DFT results

CaGeO3 (R-3, no. 148); HSE06; calculated minimum direct band gap: 6.20 eV; volumetric mass density: 4.62 g/cm^3; vs experiment: CaGeO3 (perovskite, Pnma): density = 5.17 g/cm³
SrCuBi (P63/mmc, no. 194); HSE06; calculated minimum direct band gap: 0.14 eV; volumetric mass density: 7.14 g/cm^3; energy relative to competing phases: -53 meV per atom
TaPtIn (F-43m, no. 216); HSE06; calculated minimum direct band gap: 1.48 eV
InSn2Cl5 (Aea2, no. 41); HSE06; calculated minimum direct band gap: 3.50 eV; calculated energy gap including spin-orbit interaction: 3.32 eV
BaGe2Se5 (Fd-3m, no. 227); HSE06; calculated minimum direct band gap: 2.36 eV
SrSbS2F (P21/m); HSE06; calculated minimum direct band gap: 0.78 eV
KSbSe2 (C2/c, no. 15); HSE06; calculated minimum direct band gap: 1.87 eV
CdZnS2 (I-42d, no. 122); HSE06; calculated minimum direct band gap: 2.60 eV
Sr3BiN (Pm-3m); r2SCAN+rVV10; calculated minimum direct band gap: 0.54 eV; vs experiment: band gap = 0.89 eV (powder, diffuse reflectance)
Ag2CeBr6 (P-31m); HSE06; calculated minimum direct band gap: 1.67 eV
WMoTe4 (Pm, no. 6), NSP calculation; HSE06; calculated minimum direct band gap: 1.51 eV; volumetric mass density: 7.90 g/cm^3
(PCl4)(TeCl5) (P4/n, no. 85); HSE06; calculated minimum direct band gap: 2.32 eV
ZnSnS3 (R3m, no. 160); r2SCAN+rVV10; calculated minimum direct band gap: 0.68 eV
Li2Be2SiTe5 (P1); r2SCAN; calculated minimum direct band gap: 2.09 eV
Cs2Pb2ClF5 (P4mm, no. 99); HSE06; calculated minimum direct band gap: 4.36 eV
Zn2TeI2 (R-3m, no. 166); HSE06+D3; calculated minimum direct band gap: 0.82 eV; volumetric mass density: 5.27 g/cm^3